{"compound": "Al₂Pt₉Zr", "space_group": "P4/mmm", "method": "DFT (r2SCAN)", "theoretical VBM–CBM gap [eV]": 0.00}
{"compound": "Ni2PdPt6", "space_group": "C2/m", "method": "hybrid DFT (HSE06)", "theoretical VBM–CBM gap [eV]": 0.00}
{"compound": "MnPd₆Sn", "space_group": "P4/mmm", "method": "DFT (r2SCAN)", "theoretical VBM–CBM gap [eV]": 0.00}
{"compound": "GeMnNa₂O₄", "space_group": "Pc", "method": "hybrid DFT (HSE06)", "theoretical VBM–CBM gap [eV]": 3.37}
{"compound": "CoMg₆MnO₈", "space_group": "P4/mmm", "method": "hybrid DFT (HSE06)", "theoretical VBM–CBM gap [eV]": 3.61}
{"compound": "Cd₅Se₄Te", "space_group": "P3m1", "method": "hybrid DFT (HSE06)", "theoretical VBM–CBM gap [eV]": 0.86, "measured": "CdSe0.8Te0.2 (alloy, P63mc): band gap = 1.56 eV (film, optical absorption)"}
{"compound": "LiVSeS", "space_group": "P63mc", "method": "hybrid DFT (HSE06)", "theoretical VBM–CBM gap [eV]": 1.39}
{"compound": "C6H12N6O10Zn", "space_group": "P-1", "method": "hybrid DFT (HSE06)", "theoretical VBM–CBM gap [eV]": 4.08}
{"compound": "1212-type Ba₂Cu₂O₇PrTl", "method": "hybrid DFT (HSE06)", "remark": "4f levels left out", "theoretical VBM–CBM gap [eV]": 2.41}
{"compound": "Cl₅FrSn₂", "space_group": "I4/mcm", "method": "hybrid DFT (HSE06)", "theoretical VBM–CBM gap [eV]": 3.86}
{"compound": "Ba8As4Br3Cl", "space_group": "R-3m", "method": "hybrid DFT (HSE06)", "theoretical VBM–CBM gap [eV]": 1.74}
{"compound": "GaTiSnCl6", "space_group": "C2", "method": "hybrid DFT (HSE06)", "theoretical VBM–CBM gap [eV]": 2.42}